Calculated properties

NaORb (space group Cmcm, #63)
functional: G0W0@HSE06
minimum direct energy gap Eg from HSE06-based G₀W₀: 3.74 eV
excess of the smallest direct quasiparticle bandgap over the fundamental one in one-shot GW from HSE06: 0.10 eV

CaClFeO2 (space group Cmcm, #63)
functional: r2SCAN+U
volume: 16.5 Å^3/atom
observed: CaClFeO2 (C2/m): volume = 16.21 Å³/atom (diffraction)

iodine dioxide (space group C2, #5)
functional: diffusion Monte Carlo on cohesion (with LDA's fixed nodes)
DMC cohesive energy: 2.24 eV per atom

F8GePd (space group C2, #5)
functional: r2SCAN meta-GGA
remark: without LO-TO splitting
highest optical phonon frequency at Γ: 739 cm-1

NbI2BrCl (space group Pmmm)
functional: r2SCAN+rVV10
net magnetization: 0.00 μB per atom

hexagonal strontium nickelate (space group P6_3/mmc, #194)
functional: r2SCAN+U, harmonic
lowest q = 0 optical phonon wavenumber at the r2SCAN+U level (negative for an unstable mode): -46 cm-1
highest Γ-point phonon frequency without LO-TO splitting (r2SCAN+U): 679 cm-1
r2SCAN+U frequency of the lowest cell-doubling zone-boundary phonon (imaginary modes listed as negative): -68 cm-1
wavenumber of the largest imaginary mode at the r²SCAN+U level (written as negative, 0 if absent): -68 cm-1
maximum phonon frequency ω_max calculated with r²SCAN+U: 690 cm-1

Ca2Hf3O13Ta2 (space group P1, #1)
functional: r2SCAN meta-GGA
ΔE vs. competing phases: 55 meV per atom
E_coh per atom: 7.29 eV per atom

silver sodium nitrite (space group Pmm2, #25)
functional: r2SCAN meta-GGA
calculated band-gap energy: 1.62 eV

Al4CuP3S2 (space group I-4m2, #119)
functional: r2SCAN+rVV10
formation enthalpy: -0.81 eV per atom

F6HgPb (space group R-3, #148)
functional: DFT (PBE)
volume: 18.1 Å^3/atom

Ca2ScRuO6 (space group P21/c)
functional: r2SCAN meta-GGA
max. atomic moment: 1.57 μ_B
volume magnetization μ0M: 0.00 T
min(E_non-FM) − EFM: -40 meV per magnetic atom

germanium(IV) nitride (space group P-43m, #215)
functional: HSE06 hybrid DFT
calculated min. direct gap: 3.16 eV

LiO2Tl (space group I4_1/amd, #141)
functional: r2SCANh
calculated min. direct gap: 2.48 eV
calculated band-gap energy (incl. SOC): 1.16 eV
mass density: 8.56 g/cm3
ΔE vs. competing phases: 34 meV per atom

CsMn2Te2 (space group Fmmm, #69)
functional: r2SCAN meta-GGA
volume: 31.3 Å^3/atom

Ni3O4Pd (space group Pm-3m, #221)
functional: r2SCAN linear response
linear-response magnon bandwidth W: 580 meV
linear-response magnon speed: 66.3 km/s

Sr2Sn (space group Fm-3m)
functional: QSGW with the vertex
vertex-corrected QSGW band gap: 1.23 eV
smallest direct gap in vertex-corrected quasiparticle self-consistent GW: 1.23 eV

Ag5Cs10F16 (space group I4/m, #87)
functional: r2SCAN meta-GGA
remark: the magnetic order is undecided
net magnetization: 0.03 μB per atom

BeCuSb (space group F-43m, #216)
functional: r2SCAN meta-GGA
net magnetization: 0.00 μB per atom

bismuth(III) arsenate (space group P3_121, #152)
functional: DFT (PBE)
volume: 17.5 Å^3/atom
observed: BiAsO4 (P21/c): volume = 13.35 Å³/atom (diffraction)

H6TiV2 (space group Immm, #71)
functional: r2SCAN meta-GGA
net magnetization: 0.00 μB per atom

sodium lanthanum oxide (space group I4_1/amd, #141)
functional: r2SCAN meta-GGA
mass density: 4.90 g/cm3
ΔE vs. competing phases: -80 meV per atom
E_coh per atom: 5.56 eV per atom

AsF3Gd2 (space group P-3m1, #164)
functional: r2SCAN meta-GGA
volume: 15.7 Å^3/atom

Mn4O6Si (space group I-4, #82)
functional: r2SCAN+U
mass density: 4.11 g/cm3
ΔE vs. competing phases: 73 meV per atom

GeReTa (space group Pnma, #62)
functional: DFT (PBE)
net magnetization: 0.00 μB per atom

SrCaSi (space group Pnma)
functional: diffusion Monte Carlo on cohesion (with LDA's fixed nodes)
DMC cohesive energy: 3.21 eV per atom

Pd3Se2Tl2 (space group R-3m, #166)
functional: DFT (PBE)
formation enthalpy: -0.34 eV per atom

TlBiPo2 (space group R-3m)
functional: r2SCAN+rVV10
calculated band-gap energy: 0.08 eV

copper(II) metaphosphate (space group Pbam, #55)
functional: r2SCAN meta-GGA
net magnetization: 0.00 μB per atom

Al5Mo2Ti7 (space group R-3m, #166)
functional: DFT (PBE)
mass density: 4.88 g/cm3
ΔE vs. competing phases: 22 meV per atom
E_coh per atom: 5.13 eV per atom
electronic density of states at the Fermi level N(EF): 0.59 per eV per atom

ClHg2I (space group P3m1, #156)
functional: r2SCAN+rVV10
net magnetization: 0.00 μB per atom

bismuth monobromide (space group C2/m, #12)
functional: vdW-DF-cx
formation enthalpy: -0.45 eV per atom

potassium fluoborate (space group R3m, #160)
functional: PBE0
net magnetization: 0.00 μB per atom